compound, symmetry, case, theory, atomic volume [Å³/atom], measured
CdCuZnTe3, Imm2, +1% uniaxial strain along [010], PBEsol, 28.6, -
Mg3Pd3As4, P-43m, under uniaxial strain of -0.8% in the [111] direction, PBEsol, 20.8, -
BaC2, R-3m, -, PBE, 19.6, -
TaNb5N6, Imm2, under uniaxial strain of -3% in the [001] direction, PBEsol, 10.5, -
Ga4PAs3, Pmm2, -, PET-OMAD-S (machine-learned potential), 22.0, -
ordered Nb3Al0.5In0.5, Pm-3, -, PBE, 18.2, -
ZrNbCN, P4mm, ε_biax = +3% in the (001) plane, PBE, 12.4, -
ordered BaZr0.5Ti0.5O3, Fm-3m, under uniaxial strain of -1.5% in the [110] direction, LDA, 13.1, -
B1 GaP, -, -, MS2, 16.8, GaP (F-43m): volume = 20.24 Å³/atom (diffraction)
TiRuO4, P-42_1m, -, PBEsol, 10.3, -
TiTaNbN3, Imm2, -, LDA, 10.0, -
WMoS2Se2, P-6m2, -3% biaxial strain in the (0001) plane, GFN1-xTB (tight binding), 17.3, -
MnCoPtNi9, P4mm, -, PBEsol, 11.0, -
ThPt3, Pm-3m, -, SevenNet-0 (machine-learned potential), 19.1, -
Nb4WSi5, R-3m, -, PBE, 16.8, -
YScGa2O6, P2_1/c, ε_biax = -1% in the (001) plane, PBEsol, 11.5, -
ZnS, P6_222, -, PET-OMAD-S (machine-learned potential), 17.3, ZnS (P63mc): volume = 19.81 Å³/atom (diffraction)
VWS2Se2, P3m1, -, rev-vdW-DF2, 18.9, -
PbCd3Se2Te2, Pm, -, PBE, 35.3, -
CoAg, P-6m2, -, SevenNet-l3i5 (machine-learned potential), 14.6, -
rock-salt AlSb, -, -, WC, 23.1, AlSb (F-43m): volume = 28.86 Å³/atom (diffraction)
Y2In2AlN5, R-3m, ε_biax = +3% in the (0001) plane, PBEsol, 12.9, -
BaScIr6Si4, P6/mmm, -, PBEsol, 16.4, -
ZrSi2O6, C222, -, PBE, 17.4, -